* rhombohedral ordered Hf₀.₅Ti₀.₅TaSi₂ [R3m, rhombohedral]: MACE-MPA-0 (machine-learned potential) (remark: without LO-TO splitting) ω_max(Γ) 353 cm⁻¹
* Te1 Zn1: PBE+D3(BJ) (remark: without LO-TO splitting) ω_max(Γ) 183 cm⁻¹ [experiment: highest zone-centre phonon = 176.8 cm⁻¹ (inelastic neutron scattering at room temperature)]